Calculated properties

G0W0 with spin-orbit coupling run on trigonal BiSCl (P3m1) finished: calculated band gap = 1.86 eV [lab value: BiSCl (Pnma): band gap 1.89 eV (experimental value quoted from Springer Materials)]
r²SCAN+rVV10 run on tetragonal CsCuICl2 (I4/mcm) finished: density = 4.32 g/cm³, energy above competing phases = 26 meV/atom, cohesive energy = 3.04 eV/atom, states at Fermi level = 0.14 per eV per atom
DD-r²SCANH with spin-orbit coupling run on Ba2AsBr (R-3m) finished: calculated band gap = 2.23 eV
r2SCAN run on cubic Yb4Rh7P6 (Im-3m) finished: density = 9.92 g/cm³, energy above competing phases = 77 meV/atom, cohesive energy = 5.03 eV/atom, states at Fermi level = 1.29 per eV per atom
r²SCAN, from the optical spectrum run on rhombohedral AgSnSb3Te3 (R3m), wavelength: 633, thickness: 10 finished: plasma energy of the free electrons = 2.39 eV
PBEsol run on orthorhombic Zr2BN (Cmcm) finished: rise of pressure for each kelvin at fixed volume and 300 K by PBEsol = 3.44 MPa/K
r²SCAN+rVV10 run on tetragonal CaAc2Te4 (I-42d) finished: net moment = 0.00 μB per atom
r²SCAN+rVV10 run on tetragonal NdOBr (P4/nmm) (remark: 4f moments left out) finished: net moment = 0.00 μB per atom
r²SCAN, for the best-conducting or the mean polarisation run on tetragonal LiMgIn (I4mm) finished: energy of the lowest plasmon for the best-conducting or the mean polarisation = 11.27 eV
derived from a calculation of effective masses (r²SCAN on HSE06+D3's structure, without spin-orbit coupling) run on rhombohedral InSeCl (R3m) finished: mean electron mass within the layers in r2SCAN = 0.44 mₑ
r²SCAN+rVV10 run on orthorhombic K2TiTe2Se (Cmc21) finished: energy of formation = -1.17 eV per atom
r²SCAN with spin-orbit coupling run on anti-Ruddlesden-Popper Ca4Sb2O (I4/mmm) finished: split-off energy of the valence edge in r2SCAN = 0.555 eV, spin splitting at the valence edge in r2SCAN = 0.000 meV, Rashba coefficient of the valence edge in r2SCAN = 0.00 eV Å, spin splitting at the conduction edge in r2SCAN = 0.000 meV, Rashba coefficient of the conduction edge in r2SCAN = 0.00 eV Å
Boltzmann equation in r²SCAN run on orthorhombic AgGaS2 (C222), temperature: 300 finished: mean lattice thermal conductivity at 300 K by the Boltzmann equation in r2SCAN = 0.88 W/(m K) [lab value: AgGaS2 (chalcopyrite, I-42d): thermal conductivity 0.015 W/(cm K), or 1.5 W/(m K)]
HSE06 run on orthorhombic SrHF (Pnma) finished: calculated least direct gap = 5.85 eV
r²SCAN+rVV10 run on NaBeF3 (P21) finished: volume = 11.5 Å³ per atom
DD-r²SCANH with spin-orbit coupling run on triclinic Zr2Te4O11Cl2 (P-1) finished: excess of the least direct gap over the band gap by DD-r2SCANH = 0.10 eV
r2SCAN run on hexagonal WAlC2 (P-6m2) finished: density = 9.54 g/cm³, energy above competing phases = 430 meV/atom, cohesive energy = 6.45 eV/atom, states at Fermi level = 0.51 per eV per atom
r2SCAN run on tetragonal ZnPt(CN)4 (P42/mcm) finished: calculated least direct gap = 4.52 eV
r²SCAN, static, by perturbation theory run on KB4O6F (R3) finished: powder-averaged static d = 0.70 pm/V, largest static d for like polarisations = 1.02 pm/V
HSE06 run on rhombohedral KSiH3 (R3m) finished: calculated band gap = 3.50 eV
r2SCAN run on orthorhombic Nb2N3 (Immm) finished: net moment = 0.00 μB per atom
r2SCAN run on orthorhombic Dy7Ir2Te2 (Imm2) finished: density = 10.07 g/cm³, states at Fermi level = 0.58 per eV per atom
r2SCAN run on cubic YMgCu4 (F-43m) finished: share of sunlight that a flat surface absorbs = 33 %, plasmonic quality −ε1/ε2 at 633 nm = 0.87, reflectance at 633 nm = 69 %, transmittance of daylight through a film 10 nm thick = 34 %, contrast of the reflectance between polarisations at 633 nm = 0 points, mean ε2 of the transitions between bands from 800 to 2500 nm = 51.3
HSE06 run on orthorhombic PbHfO3 (Amm2) finished: net moment = 0.00 μB per atom